First-principles data

Compound, Space group, System, Theory, Remark, Result, experimental value
KUO3, Pm-3m, "Mo substituting for U, 1 in 7", GGA-PBEsol, -, substitution energy 4.6 eV, -
Cu1 Pd1 Sn4, Fmmm, "Cd-for-Cu substitution, 1 out of 4", DFT-LDA, -, density of states within about 0.4 eV of the Fermi level 0.405 states/eV per atom, -
Ge1 Ni3 Si1, P-6m2, "(11-20) surface, 9.5 Å thick film", r²SCAN, -, surface energy 1.7 J/m², -
iron monoboride, P-6m2, -, PET-OMat-S (machine-learned potential), -, volume 8 Å³ per atom, "FeB (Pnma): volume = 8.23 Å³/atom (300 K, diffraction)"
Ir5 Pt1 Sc6, Cmmm, "neutral antisite Sc on the Ir sublattice (site 3 of 3), supercell size: 36 atoms, reference: pure elements", r²SCAN, -, formation energy 2.4 eV, -
La3 O3 Se1, R-3, "neutral Se vacancy defect, supercell size: 28 atoms, reference: pure elements", SevenNet-0 (machine-learned potential), -, formation energy 4.8 eV, -
Mo1 W2, Cmcm, "(010) surface, 13.3 Å thick film", r²SCAN, -, mean distance to the nearest neighbour 2.695 Å; distance between the film's outermost nuclei 11.08 Å; shortest distance between two atoms 2.660 Å, -
Ca1 Co1 P2 Ru1, F222, -, GGA-PBEsol, -, volume 15 Å³ per atom, -
normal spinel magnesium aluminate, -, "In-for-Mg substitution, 1 out of 8", GGA-PBEsol, -, substitution energy 5.3 eV, -
In1 Sn1 Te1, -, "Sb-for-Sn substitution in a sheet, 1 out of 8", SG4, -, work function 3.9 eV, -
Ga2 In1 Mg9, P4/mmm, "Ge-for-Ga substitution, x_Ge = 12.5%", HSE, -, density of states within about 0.4 eV of the Fermi level 0.345 states/eV per atom, -
Al1 In3 O6, P-6m2, "(11-20) surface, 6.8 Å thick film", DFT-LDA, -, ionization energy 6.3 eV, -
Ge2 Hf2 Ta1, P4/mbm, "(100) surface, 10.3 Å thick film", GAM, -, density of states within about 0.2 eV of the Fermi level 0.762 states/eV per atom, -
In5 Sn6, C2/m, -, PET-OMAD-S (machine-learned potential), doubtful: it relaxed to a cell whose proportions differ from the given one's by over 8%, shear modulus (Hill average) 8.84 GPa; Young's modulus (Hill average) 24.79 GPa; Poisson's ratio (Hill average) 0.402; longitudinal speed of sound in a polycrystal 2.739 km/s; transverse speed of sound in a polycrystal 1.110 km/s; elastic Debye temperature 124.7 K, -
PbO2, Pnnm, "(100) surface, 12.5 Å film", HSEsol+SOC, -, theoretical smallest direct gap 1.144 eV, -
I3 Li2 Tl1, P-4m2, -, r²SCAN, -, theoretical band gap 3.3 eV, -